* high-pressure hexagonal Li<sub>2</sub>CO<sub>3</sub>: DFT-PBEsol heat of formation -1.92 eV/atom; vs experiment: Li2CO3 (C2/c): formation enthalpy = -1200 kJ/mol (thermochemical compilation)
* TiTaHf<sub>2</sub>O<sub>8</sub> [P-4m2]: DFT-PBE heat of formation -3.00 eV/atom
* In<sub>2</sub>GaAlP<sub>4</sub> [Cm]: revPBE+D3(BJ) (remark: doubtful: it includes the strain energy of another functional's geometry) heat of formation -0.24 eV/atom
* VSSe [P-6m2], magnetic ordering: ferromagnetic: PBE+D3(BJ) heat of formation -0.83 eV/atom